Computed values

Pd3Ni5 (Pm), -1.2% (001) biaxial strain; PBEsol; average volume per atom: 12 Å³/atom
MnNi2Cu (Cmmm); LDA (remark: not the ground state); formation energy from the elements: 0.1 eV atom⁻¹
BaCuGaP2 (I-4m2); PBEsol; formation energy from the elements: -0.6 eV atom⁻¹
NaBiS2 (R-3m), -0.8% biaxial strain in the (0001) plane; PBE; calculated direct band gap: 1.639 eV; vs experimental value: NaBiS2 (alloy, Fm-3m): band gap 1.4 eV (nanostructure, optical absorption)
hcp Y (P6_3/mmc), +1.5% strain applied along the [11-20] axis; r2SCAN; lattice constant a: 3.686 angstrom; length of lattice vector c: 5.688 angstrom; ρ: 4.370 g/cm3; ⟨dNN⟩: 3.556 angstrom; smallest first-neighbour distance of yttrium: 3.556 angstrom; longest Y–X distance (X = first-shell neighbor): 3.740 angstrom; vs experimental value: unstrained Y (hcp, P63/mmc): a = 3.65, c = 5.73 Å (298 K), density 4.47 g/cm³ (293 K)
TaSiCSn (P3m1); PBE; density of states within about 0.2 eV of the Fermi energy: 0.729 states/eV per atom
Cu2Ga2SSe3 (C2); PBE; lattice constant a: 12.44 angstrom; cell parameter along the b axis: 5.620 angstrom; length of lattice vector c: 5.604 angstrom; ρ: 5.071 g/cm3; ⟨dNN⟩: 2.369 angstrom; ∠(a, c) of the conventional cell: 116.5 degrees
LuBiAl2O6 (R32); PBE; average volume per atom: 11 Å³/atom
Hg5S2Se2Te (I-4m2); PET-OMat-S (machine-learned potential); average volume per atom: 30 Å³/atom
Cu6Al5 (C2/c), +1% biaxial strain in the (001) plane; PBEsol; lattice constant a: 10.60 angstrom; cell parameter along the b axis: 6.767 angstrom; length of lattice vector c: 8.982 angstrom; ρ: 5.425 g/cm3; ⟨dNN⟩: 2.453 angstrom; smallest first-neighbour distance of copper: 2.444 angstrom
CoMo2 (Fmmm); LAK; density of states within about 0.2 eV of the Fermi energy: 0.489 states/eV per atom; avg. Fermi velocity vF: 5.380 10⁵ m/s
Li6NBr3 (Fm-3m), under 16 GPa; PBEsol (remark: without LO-TO splitting); highest optical phonon frequency at Γ: 890 1/cm
InGaAl2As2Sb2 (Pm), +2.4% biaxial strain in the (001) plane, other dimensions held; PBE; energy relative to the unstrained structure: 11.21 meV per atom; average of the two in-plane principal stresses (tension taken as positive): 2.536 GPa
CsRbCl2 (P4/mmm), +2% biaxial strain in the (001) plane; r2SCAN; calculated direct band gap: 5.338 eV
ZrTi2CrC4 (C2/m); PET-OMat-S (machine-learned potential); bulk elastic modulus: 227 GPa
In6Ga2Te7S (Amm2); TPSS; average volume per atom: 30 Å³/atom
GeBi2Se2Te2, free-standing 2D crystal; r2SCAN (remark: doubtful); conduction band minimum below the vacuum level: 5.3 eV
YPb2Ge2 (P-3m1); PET-MAD-S 1.6 (machine-learned potential); average volume per atom: 29 Å³/atom
GeSnO2 (P21/m); PBE; calculated bandgap: 0.3 eV
Zn3InAlO6 (R3m), (0001) biaxial strain, ε∥ = -3%, ε⊥ = 0; PBEsol; electron effective mass m*: 0.25 mₑ
GaP (P-6m2); PBE; ρ: 4.678 g/cm3; ⟨dNN⟩: 2.616 angstrom; lattice constant a: 3.628 angstrom; length of lattice vector c: 3.136 angstrom; minimum pair distance r_min around Ga sites: 2.616 angstrom; vs experimental value: GaP (F-43m): density 4.13 g/cm³ (theoretical density)
Ba2ZrTaO6 (P4/mmm); PBEsol (remark: without LO-TO splitting); highest optical phonon frequency at Γ: 659 1/cm
GaAl3P2As2 (R3m); PET-OMAD-S (machine-learned potential); average volume per atom: 22 Å³/atom
WZ GaAs, -2.25% axial strain along [11-20] at fixed cross-section; LDA; lowest zone-centre optic mode frequency (negative when imaginary): 51.85 1/cm